First-principles data

Bi2TeO6 (Aea2)
functional: DFT-PBEsol
hole effective mass (harmonic mean over directions): 2.739 m₀

D019 Fe3Ge (P63/mmc), spins up-up-down-down
functional: DFT (LDA)
DOS within ~0.4 eV of EF: 1.205 states/eV per atom
largest atomic spin magnetic moment: 1.765 Bohr magnetons
ΔE vs. the FM-start solution: 48.87 meV per Fe atom
expt.: Fe3Ge (hexagonal kagome, Mn3Sn type, P63/mmc): ordered moment = 2 μB (for Fe)

In3Cu2Ti3 (P-62m)
functional: rVV10
net magnetization: 0.06 Bohr magnetons per atom

AlCuPtSc (F-43m)
functional: WC
DOS within ~0.2 eV of EF: 0.484 states/eV per atom
avg. Fermi velocity vF: 5.530 10⁵ m/s